Calculated properties

Compound & Space group & Case & measured & Theory & Result \\
\hline
ordered In0.5Al0.5Sb & P-4m2, #115 & - & - & DFT-LDA & lattice constant a 4.451 Å; lattice constant c 6.279 Å \\
YPt2Ga2 & I4/mmm, #139 & - & - & DFT (PBE) & lattice constant a 4.145 Å; lattice constant c 10.77 Å; density 11.11 g/cm³; mean distance to the nearest neighbour 2.641 Å; shortest distance between two atoms 2.481 Å \\
LaAsTe & Pnma & - & a = 7.835, b = 4.172, c = 10.299 Å (153 K, diffraction, on the paper's own axes) & DFT (PBEsol) & lattice constant a 7.759 Å; lattice constant b 4.145 Å; lattice constant c 10.25 Å \\
ordered Sn0.375Si0.125Ge0.5 & P-43m, #215 & B replacing Sn (BSn), sublattice concentration 1/12 & - & r2SCAN meta-GGA & lattice constant a 5.889 Å; mean distance from the doped site to its 4 nearest neighbours 2.156 Å; change in volume per atom -4.415 % \\
ZrTi2N3 & P-3m1, #164 & - & - & DFT (PBE) & lattice constant a 3.095 Å; lattice constant c 7.558 Å \\
GeSi3O8 & P2/m & - & - & DFT (PBEsol) & lattice constant a 4.247 Å; lattice constant b 2.734 Å; lattice constant c 8.519 Å \\
Sn3ZnO4 & Pmm2, #25 & F replacing O (FO) (next to 2 Zn), sublattice concentration 1/16 & - & PBE+D3(BJ) & lattice constant a 3.881 Å; lattice constant b 7.508 Å; lattice constant c 4.625 Å; mean distance from the doped site to its 2 nearest neighbours 2.204 Å; change in volume per atom -3.253 % \\
polar lithium osmate & - & - & a = 5.046, c = 13.239 Å (10 K, neutron powder diffraction) & DFT (PBEsol) & lattice constant a 5.045 Å; lattice constant c 13.25 Å; density 8.362 g/cm³; mean distance to the nearest neighbour 1.927 Å; shortest distance between two atoms 1.925 Å \\
In3Ga2Al2As7 & R3m & Te substituting for As (site 3 of 7), 14.3% Te & - & DFT (PBEsol) & lattice constant a 4.182 Å; lattice constant c 73.52 Å; mean distance from the doped site to its 4 nearest neighbours 2.817 Å; change in volume per atom 5.776 % \\
ScGaO3 & Pnma & - & - & DFT (PBE) & lattice constant a 5.381 Å; lattice constant b 7.644 Å; lattice constant c 5.066 Å; density 5.185 g/cm³; mean distance to the nearest neighbour 2.006 Å; shortest distance between two atoms 1.966 Å \\
ordered Mg0.5Zn0.5Se & Cm, #8 & - & - & DFT (PBEsol) & lattice constant a 15.10 Å; lattice constant b 4.087 Å; lattice constant c 7.111 Å; β of the conventional cell 117.8 ° \\
LiB3C3 & Amm2, #38 & Cl replacing C (ClC) (next to 2 B and 1 C), sublattice concentration 1/12 & - & DFT (PBEsol) & lattice constant a 3.543 Å; lattice constant b 8.273 Å; lattice constant c 4.765 Å; mean distance from the doped site to its 3 nearest neighbours 2.007 Å; change in volume per atom 5.408 % \\